First-principles data

r2SCAN predicts that La2Tc2O7 (space group Fd-3m, cubic) has a volume of 13.4 Å³ per atom.
r2SCAN gives CaScZn4 (space group F-43m, cubic) a volume of 17.9 Å³ per atom.
r2SCAN+rVV10 predicts that Cs3Pb2PaS6 (space group C2/m, monoclinic) has a volume of 30.9 Å³ per atom.
r2SCAN predicts that LaZr2Co9 (space group R-3m) has a volume of 14.2 Å³ per atom.
r2SCAN+rVV10 predicts that Y4AsTeSe2 (space group P2/m) has a volume of 25.2 Å³ per atom.
r2SCAN gives dipotassium peroxide (K2O2) (space group Cmce, orthorhombic) a volume of 18.8 Å³ per atom. Experimentally, it has a volume of 19.10 Å³/atom (diffraction).
r2SCAN+rVV10 gives KYMnS3 (space group Cmcm, orthorhombic) a volume of 24.5 Å³ per atom.
r2SCAN gives FeCo5Ga2 (space group I4/mmm, tetragonal) a volume of 11.6 Å³ per atom.
r2SCAN+rVV10 predicts that IrTe2Br (space group R3m, rhombohedral) has a volume of 30.1 Å³ per atom.
r2SCAN gives La5Ge2Te (space group I4/mcm, tetragonal) a volume of 31.0 Å³ per atom.
r2SCAN predicts that LiAgTe (space group F-43m, cubic) has a volume of 24.0 Å³ per atom.
r2SCAN+rVV10 predicts that C7H14ClNO2 (space group P21/m, monoclinic) has a volume of 8.3 Å³ per atom.
r2SCAN gives Zr3Ir2PdZn3 (space group P-62m, hexagonal) a volume of 17.1 Å³ per atom.
r2SCAN gives PdZr3S6 (space group R-3, rhombohedral) a volume of 20.9 Å³ per atom.
r2SCAN gives ordered LaPtSb0.5P0.5 (space group P3m1, trigonal) a volume of 23.5 Å³ per atom.
r2SCAN+rVV10 predicts that C8H17NO2 (space group P21) has a volume of 7.4 Å³ per atom.
r2SCAN gives V10Ge7 (space group P-31m, trigonal) a volume of 14.1 Å³ per atom.
r2SCAN+rVV10 gives Hg2TcF5 (space group C2/m, monoclinic) a volume of 17.4 Å³ per atom.
r2SCAN predicts that SrSn(AsO4)2 (space group P-3, trigonal) has a volume of 13.8 Å³ per atom.
r2SCAN+rVV10 predicts that potassium lutetium sulfide (KLuS2) (space group P63/mmc, hexagonal) has a volume of 24.3 Å³ per atom. When KLuS2 (R-3m) is measured, the volume is 24.61 Å³/atom (301 K, diffraction).
r2SCAN predicts that TiNbPd14 (space group P4/mmm, tetragonal) has a volume of 15.0 Å³ per atom.
r2SCAN+rVV10 predicts that Cs2Sb (space group Pnma, orthorhombic) has a volume of 47.2 Å³ per atom. Experiment gives it a volume of 46.27 Å³/atom (diffraction).
r2SCAN predicts that Pd5SnP (space group P4/mmm, tetragonal) has a volume of 15.6 Å³ per atom.
r2SCAN predicts that NbCrMnAl (space group F-43m, cubic) has a volume of 13.9 Å³ per atom.
r2SCAN gives SrRhAg (space group Imma, orthorhombic) a volume of 20.8 Å³ per atom.
r2SCAN predicts that HfGe (space group Cmcm, orthorhombic) has a volume of 18.1 Å³ per atom.
r2SCAN+rVV10 gives C7H11Cl4N2Sb (space group C2/c) a volume of 12.2 Å³ per atom.
r2SCAN gives Sc2NiPt3Ga2 (space group P3m1) a volume of 16.4 Å³ per atom.
r2SCAN gives Mg3O(CO3)2 (space group I-42m, tetragonal) a volume of 13.2 Å³ per atom.
r2SCAN gives CeCuPH (space group P-3m1, trigonal) a volume of 15.2 Å³ per atom.
r2SCAN gives Sr3Al2Ge4 (space group C2/m, monoclinic) a volume of 24.6 Å³ per atom.
r2SCAN gives CaPd5Sn3 (space group Cmcm) a volume of 20.8 Å³ per atom.